[PET-MAD-S 1.6 (machine-learned potential)] (110)-oriented tetragonal Zr3Pd5 surface (No. 123), 7.3 Å thick layer: surface energy = 1.6 J/m2
[r²SCAN+rVV10] (010)-oriented monoclinic Cr3Pd7 surface (No. 12), 7.7 Å thick layer (remark: not the ground state): work function = 4.7 eV
[LDA] (010)-oriented orthorhombic Ti5In surface (No. 38), 8.8 Å thick layer: work function = 3.4 eV
[BEEF-vdW] TaNb2Ge6 (C222), (001) surface, 6.7 Å film: work function = 4.4 eV
[PBEsol] (100)-oriented orthorhombic FeAsO4 surface (No. 31), 8.7 Å thick layer (remark: not the ground state): net magnetic moment = 0.8 μB/atom
[HSE06+BSE] orthorhombic Mg2GeO4 (No. 36): refractive index at 589 nm with excitons = 1.895; vs experiment: Mg2GeO4 (Fd-3m): refractive index 1.769 (powder, at 589 nm, grain immersion in white light)
[MN15] orthorhombic Sr2Bi2Cu2S4TeSe (No. 38): calculated band gap = 2.9 eV
[HSE06] LaIrAl3, (100)-oriented slab, thickness ≈ 9 Å, Ga substituted for the outermost Al: work function = 3.8 eV
[r2SCAN] Sr3Mn2O7 (I4/mmm), Fe substituting for Mn, 1 in 8 (remark: not the ground state): net spin moment of the cell = 25 μB, largest spin moment on one atom = 3.106 μB
[rev-vdW-DF2] SrRhGa3 (I4mm), neutral Ga vacancy (5-fold site), 25-atom cell: density of states within about 0.4 eV of the Fermi level = 0.545 states/eV per atom
[HSE06] tetragonal Cu2InMnSe4 (No. 121): largest spin moment on one atom = 4.265 μB
[r2SCAN] triclinic Pb4SnZnTe6 (No. 1), neutral lead vacancy defect (site 2 of 4), 36 atoms per supercell, pure elements as reference (remark: doubtful: it includes the strain energy of another functional's geometry): formation energy = 1.5 eV
[r2SCAN] V3CoGaSe8 (R3m): largest spin moment on one atom = 1.385 μB
[HSEsol] KRuPb2O6 (P21/c), (010) surface, 9.4 Å film (remark: doubtful: it includes the strain energy of another functional's geometry): surface energy = 0.2 J/m2
[MS-PBEl] (010)-oriented orthorhombic Ta5Rh surface (No. 65), 13.6 Å thick layer: density of states within about 0.2 eV of the Fermi level = 0.946 states/eV per atom
[BEEF-vdW] (10-10)-oriented rhombohedral LaRh2NiGa4 surface (No. 166), 6.0 Å thick layer (remark: doubtful: it includes the strain energy of another functional's geometry): surface energy = 1.4 J/m2